compound & space group & system & theory & remark & result & expt. \\
\hline
ordered CdSn2S1.5Se1.5 & P2/m & - & GGA-PBEsol & - & cell parameter a 7.081 Å; cell length b 4.091 Å; cell length c 9.866 Å; density 6.001 g cm⁻³; mean distance to the closest neighbouring atom 2.831 Å; lattice angle β of the conventional cell 90.04 degrees & - \\
In2GaAlS6 & P-6m2 & at 4 GPa & GGA-PBEsol & - & cell parameter a 3.890 Å; cell length c 15.08 Å; density 4.358 g cm⁻³; mean distance to the closest neighbouring atom 2.392 Å; minimum first-shell distance around S 2.246 Å; longest S bond length in the first coordination shell 2.620 Å & - \\
hexagonal WN & P-6m2 & +1% equibiaxial strain in (0001) & GGA-PBE & - & avg. Fermi velocity v_F 6.948 10⁵ m/s; strain energy 3.323 meV per atom; ⟨σ_∥⟩ (tension positive) 6.024 GPa & - \\
NiSi & P213 & on the lattice of IrSi & LDA & - & density of states N(E) averaged over approximately E_F ± 0.2 eV 0.420 states/eV per atom & - \\
ordered Ga1.5Al0.5O3 & Cm & - & GGA-PBEsol & doubtful & reciprocal of the direction-averaged inverse hole effective mass 3.193 m₀ & - \\
Rb2AgSbO4 & P21/m & on the lattice of Rb2AgAsO4 & GGA-PBEsol & doubtful & reciprocal of the direction-averaged inverse hole effective mass 1.811 m₀ & - \\
bcc Ta & - & - & WC & - & density of states N(E) averaged over approximately E_F ± 0.2 eV 1.304 states/eV per atom; avg. Fermi velocity v_F 6.166 10⁵ m/s & - \\
ordered Zn2Sn0.25Si0.25Ge0.5 & I4/mmm & - & LDA & without LO-TO splitting & highest optical phonon frequency at Γ 315 cm-1 & - \\
TaWMo2P4 & Pmm2 & +0.8% equibiaxial strain in (001) & r²SCAN & - & cell parameter a 3.236 Å; cell length b 3.280 Å; cell length c 11.25 Å; density 9.463 g cm⁻³; mean distance to the closest neighbouring atom 2.476 Å; minimum first-shell distance around Mo 2.466 Å & - \\
GaAl2N3 & Pm & - & HSE06@PBE & - & calculated min. direct gap 4.317 eV & GaAl2N3 (alloy, P63mc): band gap 4.87 eV (film, optical transmittance and reflectance) \\
TiSi2O6 & C2 & - & MACE-MPA-0 (machine-learned potential) & - & ΔE_f -3.0 eV per atom & - \\
B2NP & R3m & - & optB88-vdW & - & reciprocal of the direction-averaged inverse hole effective mass 0.323 m₀ & - \\
rhombohedral perovskite LaGaO3 & - & input structure in space group R3c & r²SCAN & doubtful: it includes the strain energy of another functional's geometry & ΔE_f -3.0 eV per atom & - \\
Ti4Al2CN & P-3m1 & (0001) biaxial strain, ε_∥ = -1.5%, ε_⊥ = 0 & r2SCAN+rVV10 & - & density of states N(E) averaged over approximately E_F ± 0.2 eV 0.411 states/eV per atom & - \\
MgSnN2 & R-3m & - & AM05 & - & calculated E_g 0.0 eV & MgSnN2 (alloy, Fm-3m): band gap 2.3 eV \\
KHgAs3O6 & R3 & - & GGA-PBEsol & - & density 4.383 g cm⁻³; mean distance to the closest neighbouring atom 1.879 Å; cell parameter a 9.808 Å; cell length c 7.646 Å; mean distance between the potassium site and the 9 closest atoms 3.128 Å & - \\
Hf3Se5Te & - & two-dimensional crystal, uniaxial strain of +0.8% parallel to the shortest primitive vector & LDA & - & calculated min. direct gap 1.125 eV & - \\
WNb2ReS8 & Pmm2 & - & MACE-MPA-0 (machine-learned potential) & doubtful: it includes the strain energy of another functional's geometry & ΔE_f -0.8 eV per atom & - \\
Nb2S5 & Pbam & - & GGA-PBEsol & - & m_e* 0.39 m₀ & - \\
ZrTi2VC4 & Pmmm & - & r²SCAN & - & density of states N(E) averaged over approximately E_F ± 0.2 eV 0.294 states/eV per atom & - \\
Y2HfTiO7 & Cm & - & MACE-MPA-0 (machine-learned potential) & - & ΔE_f -3.5 eV per atom & - \\
Ge & - & two-dimensional crystal & GGA-PBE & - & density of states N(E) averaged over approximately E_F ± 0.2 eV 0.148 states/eV per atom & - \\
VTe2 & - & two-dimensional crystal, constrained to the TaTe2 lattice & GGA-PBE & - & electron work function 4.7 eV & - \\
La2MoSbSe2 & P-4m2 & under 1 GPa pressure & AM05 & - & density of states N(E) averaged over approximately E_F ± 0.2 eV 0.848 states/eV per atom & - \\
SiC & P-6m2 & - & GGA-PBEsol & - & density of states N(E) averaged over approximately E_F ± 0.2 eV 0.284 states/eV per atom; avg. Fermi velocity v_F 10.83 10⁵ m/s; total-energy difference E − E_P3m1 700.2 meV per atom & - \\
Nd2CuS4 & I4/mmm & - & SevenNet-0 (machine-learned potential) & - & lowest optical-branch frequency at the BZ center (negative for an imaginary mode) -89.63 cm-1 & - \\
Fe2SeO6 & P321 & - & PBE+U & - & net magnetization 0.0 Bohr magnetons per atom & - \\
TaWTe8 & P422 & - & r²SCAN & - & density of states N(E) averaged over approximately E_F ± 0.2 eV 0.303 states/eV per atom & - \\
CoNi3Ge2Si2 & Pm & - & GGA-PBE & - & average volume per atom 13 Å³ per atom & - \\
In3Ga3PAs5 & Pmm2 & - & r²SCAN & - & average volume per atom 25 Å³ per atom & - \\
WMoS3O & Imm2 & - & r²SCAN & - & density 6.500 g cm⁻³; mean distance to the closest neighbouring atom 2.180 Å; cell parameter a 6.351 Å; cell length b 8.245 Å; cell length c 7.648 Å & - \\
PbSiSb2 & R3m & - & GGA-PBEsol & - & ΔE_f 0.3 eV per atom & - \\